First-principles data

| Crystal | Space group | System | Theory | Result | lab value |
|---|---|---|---|---|---|
| As₂BeTeY₂ | P-6m2 | with the lattice vectors of BeLa₂As₂Te | DFT (PBEsol) | computed smallest direct gap 1.441 eV | - |
| AlGaN₂ | R-3m | - | DFT (PBE) | static dielectric constant 34.5 | - |
| K4SnO4 | P-1 | -1.5% biaxial strain in the (001) plane | DFT (PBEsol) | volume 19.6 Å³/atom | unstrained K4SnO4 (P-1): volume 19.83 Å³/atom (diffraction) |
| Al₂O₆PbSn | P-3m1 | - | DFT-LDA | volume 11.6 Å³/atom | - |
| tetragonal Ruddlesden-Popper Sr3Hf2O7 | I4/mmm | -1.6% biaxial strain in the (001) plane | DFT (PBE) | mean electron effective mass 0.50 m_e | - |
| GaSb (gallium(III) antimonide) | F-43m | with the lattice vectors of GaBi | DFT (PBE) | bulk modulus 25 GPa | unstrained GaSb (F-43m): bulk modulus 56 GPa (polycrystal, 298 K) |
| AlB₄Ta | Pmmm | - | LAK | volume 8.9 Å³/atom | - |
| CoMgO₂ | R-3m | - | LDA (VWN) | net magnetic moment 0.75 μB/atom | - |
| elpasolite cesium sodium indium chloride | - | (001) biaxial strain, ε = -0.8% | DFT (PBEsol) | volume 28.6 Å³/atom | - |
| Cr₃Fe₃Sn₂ | P-6m2 | - | WC | computed band gap 0.00 eV | - |
| N₂TiW | P-6 | - | DFT (PBE) | density of states within about 0.4 eV of the Fermi level 0.165 states/eV per atom | - |
| PdPtCl4 | Pc | - | DFT (PBEsol) | computed band gap 1.20 eV | - |